First-principles data

With r2SCAN, we obtain for BaPd$_5$ in #191 a density of 9.564 g cm⁻³, a mean nearest-neighbour (NN) spacing of 2.789 Å, a lattice parameter a of 5.543 Å, a unit-cell parameter c of 4.367 Å and a first-shell ⟨d⟩ at the Pd site of 2.729 Å. As measured, it has a density of 9.66 g/cm³ (CaCu5 type, X-ray density, X-ray powder diffraction) and a = 5.49, c = 4.34 Å (quoted from Pearson's handbooks).
With PBE, we obtain for MoNi2Si6 in P-3m1 (at 5 GPa) a density of states within about 0.2 eV of the Fermi energy of 0.281 states/eV per atom.
With PBEsol, we obtain for antifluorite ORb$_2$ a theoretical bandgap of 1.47 eV.
Calculations on a two-dimensional crystal of SbScSeTe$_2$ (+1% in-plane biaxial strain) with PBEsol yield an electron effective mass m* of 0.24 m_0.
With r2SCAN, we obtain for CdGeIn$_2$O$_6$ in #187 (2.5 GPa) a ΔV/V$_0$ of -1.920 %.
With optB88-vdW, we obtain for PtPdTe2S2 in Pm (-0.8% biaxial strain in the (001) plane) a density of states within about 0.2 eV of the Fermi energy of 0.244 states/eV per atom, a strain energy E$_s$ of 0.349 meV atom⁻¹ and an avg. in-plane stress (+ = tension) of 0.178 GPa.
With rVV10, we obtain for SnGeSb4Te8 in R-3m a cell volume per atom of 33.3 Å^3/atom.
Calculations on zinc-blende BiGa in #216 with PBE yield a bulk modulus K of 36 GPa.